We ran r²SCAN+rVV10 on Ge3Te4 (R-3m, No. 166) and found that its volume per atom is 27.2 Å³ per atom.

We ran AMSET without the carriers' screening of phonons (r²SCAN's bands fitted to HSE06's, with spin-orbit coupling) on B3 AlSb and found that its AMSET thermopower at n = 10¹⁹ cm⁻³ and T = 900 K is -481 μV K⁻¹ and its intrinsic electron–polar-phonon scattering rate at 900 K is 37.1 per ps.

We ran r²SCAN with the gap of HSE06, with independent particles on K4ZnW3O12 (P-1) and found that its maximum principal index of refraction at λ = 633 nm is 1.74.

We ran r²SCAN on ScTiAs (P4/nmm) and found that its volume per atom is 17.9 Å³ per atom.

We ran r²SCAN, from the optical spectrum on Co2ZrAl (Fm-3m) and found that its free-carrier plasma energy is 3.92 eV.

We ran HSE on huntite-type YGa3(BO3)4 (R32, No. 155) and found that its E_form is -2.48 eV per atom.

We ran HSE on MoTeSe (P63mc) and found that its calculated energy gap is 1.15 eV.

We ran r²SCAN on a (10-10)-oriented NbCrSi surface (P-62m, No. 189) and found that its surface energy per unit area is 2.79 J/m2.

We ran DD-RSH-CAM with spin-orbit coupling on AgCdGaTe3 (Cc, No. 9) and found that its calculated energy gap is 1.23 eV.

When Sb2Te3 (Pnma, No. 62) is calculated with strained cells' levels (r²SCAN, without spin-orbit coupling), the hole deformation potential is 3.1 eV.

When Mg2ZnSeS2 (Cmc21) is calculated with r²SCAN+rVV10, the volumetric mass density is 3.16 g/cm3, the E_compound − E_competing phases is 55 meV per atom and the cohesive energy (E_coh) is 3.72 eV per atom.

We ran r²SCAN with the gap of HSE06, with independent particles on MgCd2ZnTe4 (I-4, No. 82) (gap: HSE06, wavelength: 248, period: 100, width: 30, height: 210) and found that its film refractive index at 248 nm is 3.09 and its imaginary part of the film's refractive index at 248 nm is 1.92.

When MgFe2 (Fd-3m, No. 227) is calculated with r²SCAN, the E_form is 0.16 eV per atom.

We ran HSE on Pb4Zr3TiO12 (Pm, No. 6) and found that its calculated fundamental gap including spin–orbit effects is 3.65 eV, its volumetric mass density is 7.88 g/cm3 and its E_compound − E_competing phases is 39 meV per atom.

When SrLaSi4 (I-4m2, No. 119) is calculated with linear response in r²SCAN, the λe-ph is 0.42.

When D03 FeCo3 is calculated with r²SCAN, the E_form is -0.08 eV per atom.

We ran phonons alone in r²SCAN, at 300 K on SrCa3Cu (P2_1/m, No. 11) and found that its conduction-electron mean free path at 300 K calculated with r2SCAN plus any correction for spin-orbit interaction is 11.0 nm and its intrinsic (phonon-limited) resistivity ρe-ph at T = 300 K (r²SCAN plus SOC correction, if any) is 22.71 uOhm cm.

When α-PdSn2 is calculated with r²SCAN+rVV10, the rigidity modulus is 33 GPa and the Young's modulus is 89 GPa.

We ran r²SCAN on Ag3CuS2 (I41/a) and found that its net spin moment is 0.00 Bohr magnetons per atom.

When In5As3Se3 (Pmm2, No. 25) is calculated with AMSET (on r²SCAN's bands), the electron drift mobility in the photodiode is 775.9 cm²/Vs and the hole drift mobility in the photodiode is 14.6 cm²/Vs.

When Cd2TeSe (R3m) is calculated with derived from AMSET without the carriers' screening of phonons (r²SCAN's bands fitted to HSE06's, with spin-orbit coupling), and from the phonons' Boltzmann equation (r²SCAN+rVV10), the maximum n-type thermoelectric figure of merit at 900 K (κL scaled from 300 K) is 0.418.

When ordered TiSn1.5Si0.5 (Pmma, No. 51) is calculated with r²SCAN, the net spin moment is 0.00 Bohr magnetons per atom.

When Ag2CdSiS4 (Pc, No. 7) is calculated with HSE, the calculated minimum direct band gap is 2.66 eV. Measurements on Ag2CdSiS4 (Pmn21) find a band gap of 2.56 eV (powder, diffuse reflectance).

We ran HSEsol on BaLaCuTe3 (Pnma, No. 62) and found that its E_form is -1.54 eV per atom.

When In4SeS3 (Pmn21) is calculated with HSE, the calculated minimum direct band gap is 1.68 eV.

When Ba(N3)Cl (P2_1/m, No. 11) is calculated with r²SCAN, the rigidity modulus is 19 GPa and the Young's modulus is 49 GPa.

We ran r²SCAN on CaNb4O10 (P1, No. 1) and found that its E_form is -2.90 eV per atom.

When Mg2CdTe3 (I-4m2, No. 119) is calculated with r²SCAN with spin-orbit coupling, the band gap calculated with r2SCAN including spin-orbit coupling is 2.11 eV.

We ran r²SCAN on ScTaN2 (P6_3/mmc, No. 194) and found that its volumetric mass density is 9.83 g/cm3, its E_compound − E_competing phases is -77 meV per atom, its cohesive energy (E_coh) is 7.26 eV per atom and its electronic density of states at the Fermi level N(EF) is 0.01 per eV per atom.

We ran r²SCAN on LiGaCl4 (P2_1/c, No. 14) and found that its calculated energy gap is 5.19 eV.

We ran r²SCAN with the coupling to phonons on Tm2Zn17 (R-3m) and found that its γ (r2SCAN) is 11.78 mJ/(mol K²).

When Sc2CoCuSn2 (Pmc2_1, No. 26) (wavelength: 633, thickness: 10) is calculated with r²SCAN+rVV10 (remark: only rough, in a semimetal), the principal plasma energy ratio ħω_p,mid/ħω_p,max is 0.97.